Simulation summary

According to PBE, MoOS [F-43m] (+1.8% shear strain between [001] and [110]) has a maximum atom-resolved spin moment of 1.767 μB, an elastic strain energy of 0.161 meV atom⁻¹ and a τ_shear of 0.220 GPa. At the PBE+D3(BJ) level, monoclinic molybdenum ditelluride (-1.6% biaxial strain in the (001) plane) shows an average volume per atom of 24.0 Å^3/atom. When unstrained MoTe2 (P63/mmc) is measured, the volume is 24.96 Å³/atom (diffraction).